When tetragonal LiCuO (I4/mmm, No. 139) is calculated with DFT-PBE, the atomic volume is 11.7 Å³/atom. In experiments on LiCuO (I4/mmm), the volume is 11.50 Å³/atom (diffraction). We ran PBE+D3(BJ) on tetragonal CuSe$_{3}$ (P4/mmm, No. 123) and found that its atomic volume is 20.9 Å³/atom. When cinnabar-type CdTe (P3121) is calculated with bond-order (force field), the atomic volume is 30.5 Å³/atom. In the lab, CdTe (F-43m) shows a volume of 34.01 Å³/atom (diffraction). We ran PBE+D3(BJ) on trigonal Zn$_{2}$NCl (P3m1, No. 156) (+1% biaxial strain in the (0001) plane) and found that its atomic volume is 16.9 Å³/atom. We ran DFT-PBE on alpha-TeO$_{2}$ (P4$_{1}$2$_{1}$2, No. 92) and found that its atomic volume is 15.5 Å³/atom. Experiment gives it a volume of 14.66 Å³/atom (diffraction). We ran PET-OMat-S (machine-learned potential) on TiP-type ZrAs (P63/mmc) and found that its atomic volume is 20.6 Å³/atom. Experiment gives it a volume of 20.16 Å³/atom (diffraction). We ran r2SCAN+rVV10 on orthorhombic AlGaAsP (Pmm2, No. 25) (+1.2% biaxial strain in the (010) plane) and found that its atomic volume is 21.8 Å³/atom. When orthorhombic Sr$_{2}$ZrGeO$_{6}$ (Amm2, No. 38) is calculated with r2SCAN+rVV10, the atomic volume is 12.8 Å³/atom.